{"compound": "rock-salt CdS", "space_group": "Fm-3m", "system": "under biaxial strain of +3.6% in the (111) plane", "method": "PET-MAD-S 1.6 (machine-learned potential)", "cell volume per atom [Å3/atom]": 21, "experiment": "unstrained CdS (F-43m): volume 24.81 Å³/atom (diffraction)"}
{"compound": "C6H4BClF3NO2", "space_group": "C2/c", "method": "r2SCAN+D3(BJ)-ATM", "cell volume per atom [Å3/atom]": 12, "experiment": "volume 12.17 Å³/atom (120 K, diffraction)"}
{"compound": "Mn5Ni", "space_group": "Amm2", "system": "+2% uniaxial deformation along [010]", "method": "SevenNet-0 (machine-learned potential)", "cell volume per atom [Å3/atom]": 11}
{"compound": "Nb2Co2Al", "space_group": "Immm", "method": "DFT (r2SCAN)", "cell volume per atom [Å3/atom]": 14}